DFT results

sodium cobalt sulfide (NaCo2S2) [P-3m1] by DFT (r2SCAN) (remark: the magnetic order is undecided) -> magnetic moment per atom 0.00 μB/atom
manganese chromium fluoride (Mn2CrF6) [P-1] by r2SCAN+rVV10 -> magnetic moment per atom 0.00 μB/atom
cesium barium manganese selenide (Cs4BaMnSe4) [I-4] by DFT (PBE) -> magnetic moment per atom 0.00 μB/atom
CoRb2Se2F [P-3m1] by r2SCAN+rVV10 -> magnetic moment per atom 0.00 μB/atom
MnF4 [I41md] by r2SCANh -> magnetic moment per atom 0.60 μB/atom
ZrFe3B2 [P6/mmm] by DFT (PBE) -> magnetic moment per atom 0.45 μB/atom
GdRu2Si2 [I4/mmm] by DFT (r2SCAN) -> magnetic moment per atom 1.44 μB/atom [experimental value: saturation moment per atom = 1.4 μB (ThCr2Si2-type tetragonal, forced ferromagnetic, single crystal, 5 K, magnetization)]
GaSbTe3 [R3m] by PBE+D3 -> magnetic moment per atom 0.00 μB/atom
ScNiGa2 intermetallic [Cmcm] by DFT (PBE) -> magnetic moment per atom 0.00 μB/atom
barium iron iodide (BaFeI4) [P2_1/m] by DFT (r2SCAN) -> magnetic moment per atom 0.00 μB/atom
Ho2S3 (holmium sesquisulfide) [Pnma] by DFT (PBE) (remark: 4f moments left out) -> magnetic moment per atom 0.00 μB/atom
Mo3Sb [Pm-3n] by DFT (r2SCAN) -> magnetic moment per atom 0.00 μB/atom
rubidium lithium gallium fluoride (Rb2LiGaF6) [R-3m] by DFT (PBE) -> magnetic moment per atom 0.00 μB/atom
potassium indium tin sulfide (KInSnS4) [P2_1/m] by r2SCAN+rVV10 -> magnetic moment per atom 0.00 μB/atom
rubidium gadolinium manganese oxide (RbGd2MnO5) [P4/mbm] by DFT (PBE) -> magnetic moment per atom 1.11 μB/atom
cesium potassium cadmium telluride (CsKCdTe2) [I-4m2] by HSEsol -> magnetic moment per atom 0.00 μB/atom
rubidium silver antimonide (Rb3Ag3Sb2) [R-3m] by DFT (r2SCAN) -> magnetic moment per atom 0.00 μB/atom
protactinium osmium boride (PaOs4B4) [P4_2/n] by DFT (r2SCAN) -> magnetic moment per atom 0.00 μB/atom
silver copper chloride (AgCuCl2) [P3m1] by r2SCAN+rVV10 -> magnetic moment per atom 0.00 μB/atom
lead tin telluride (PbSnTe2) [R-3m] by rev-vdW-DF2 -> magnetic moment per atom 0.00 μB/atom
AlMoB MAB phase [Cmcm] by DFT (r2SCAN) -> magnetic moment per atom 0.00 μB/atom
NaAl(SO4)2 (sodium aluminium sulfate) [C2] by DFT (r2SCAN) -> magnetic moment per atom 0.00 μB/atom
yttrium copper sulfide (YCuS2) [P2_12_12_1] by hybrid DFT (HSE06) -> magnetic moment per atom 0.00 μB/atom
thorium platinum silicide (ThPt2Si2) [P4/nmm] by DFT (r2SCAN) -> magnetic moment per atom 0.00 μB/atom
Li2CO3 (lithium carbonate) [Cm] by hybrid DFT (HSE06) -> magnetic moment per atom 0.00 μB/atom
RuVO5 [Cmc21] by r2SCAN+U -> magnetic moment per atom 0.00 μB/atom
TiTaCo4Al2 intermetallic [R-3m] by DFT (r2SCAN) -> magnetic moment per atom 0.38 μB/atom
LiCuFe2Se4 [Fmm2] by DFT (r2SCAN) -> magnetic moment per atom 0.00 μB/atom
MoReOs intermetallic [Ama2] by DFT (r2SCAN) -> magnetic moment per atom 0.00 μB/atom
chromium niobium vanadium oxide (CrNbVO6) [Pna2_1] by r2SCAN+U (remark: the magnetic order is undecided) -> magnetic moment per atom 0.00 μB/atom
mercury tungsten oxide (Hg3WO6) [R-3] by DFT (r2SCAN) -> magnetic moment per atom 0.00 μB/atom
rubidium thallium aluminum fluoride (Rb2Tl2Al3F13) [C2/m] by r2SCAN+rVV10 -> magnetic moment per atom 0.00 μB/atom